Computed values

CoOsF6 (R-3) / GGA-PBEsol / elastic constant C44: 34.23 GPa / largest spin moment on one atom: 2.566 μB / longitudinal speed of sound in a polycrystal: 2.861 km/s / transverse speed of sound in a polycrystal: 1.967 km/s / elastic Debye temperature: 269.4 K
Sr3SSe2 (Immm) / MACE-MPA-0+D3(BJ) (machine-learned potential) (remark: without LO-TO splitting) / highest zone-center phonon frequency: 195 cm⁻¹
Pd4Ag (R-3m), (10-11) surface, 9.5 Å film / PET-OMat-S (machine-learned potential) / surface energy: 1.4 J/m²
Ge3C2 (Imm2), (110) surface, 11.4 Å film / GGA-PBEsol / ionization potential: 4.6 eV
SnCoGe (F-43m), Pb on the Ge site, 1 in 8 / optPBE-vdW / density of states within about 0.4 eV of the Fermi level: 0.662 states/eV per atom
La3Pt4Zn4 (C2/m), Ga on the Zn site, 1 in 12 / r²SCAN / substitution energy: -0.4 eV
TiWMo4Cr2C8 (Fmm2) / r²SCAN / density of states within about 0.4 eV of the Fermi level: 0.439 states/eV per atom
ceria (CeO2), (111) surface, 6.2 Å film / PBEsol+D3(BJ) / calculated band gap: 1.9 eV [experimental value: bulk CeO2 (fluorite, Fm-3m): band gap = 3.23 eV (diffuse reflectance)]
NbVB (I4/mmm), (100) surface, 8.2 Å film / r²SCAN / mean distance to the nearest neighbour: 2.316 Å / distance between the film's outermost nuclei: 6.909 Å / shortest distance between two atoms: 2.175 Å
Cu2HgBr3I (Cm), neutral Br monovacancy (site 1 of 2), 35-atom cell, from the pure elements / r²SCAN / formation energy: 1.7 eV
CoPdO3 (R-3), neutral Co-on-Pd antisite, 40-atom cell / r²SCAN+rVV10 / spin polarisation near the Fermi level: 54.99 % / largest spin moment on one atom: 2.534 μB
Pb2HgO2Cl2 (C2/m), (010) surface, 5.8 Å film / r²SCAN / ionization potential: 6.0 eV
MgPd5 (R32), Ni substituting for Pd (next to 2 Mg and 10 Pd), 1 in 20 / GGA-PBEsol / substitution energy: 0.5 eV
Sr4AuZn3 (Pmm2), Pd on the Au site, 1 in 4 / HSE / density of states within about 0.4 eV of the Fermi level: 0.643 states/eV per atom
Hf3TaS2Se6 (P2/m) / HISS+SOC / density of states within about 0.4 eV of the Fermi level: 0.217 states/eV per atom
As2OS2 (P1) / LDA / hole mass (harmonic mean over directions): 0.689 m_e